Calculated properties

r2SCAN+rVV10 gives As2MnSrZn [P-3m1] a volume per atom of 22.5 Å^3/atom.
r2SCAN+U predicts that MgO4V2 [P1] has a volume per atom of 10.7 Å^3/atom. In the lab, MgO4V2 (Fd-3m) shows a volume of 10.66 Å³/atom (diffraction).
PBEsol+DMFT at 600 K with a fixed double counting, paramagnetic gives Co2HfNi3 [R3m] (double counting: fixed, kelvin: 600) a charge gap of the paramagnetic DMFT solution of 0.0 eV, a largest long-lived local moment along one axis in paramagnetic DMFT of 1.5 Bohr magnetons and a highest DMFT-calculated instantaneous local moment along the quantization axis of 1.81 Bohr magnetons.
DFT (r2SCAN) gives AlO4V [P3121] a volume per atom of 15.4 Å^3/atom.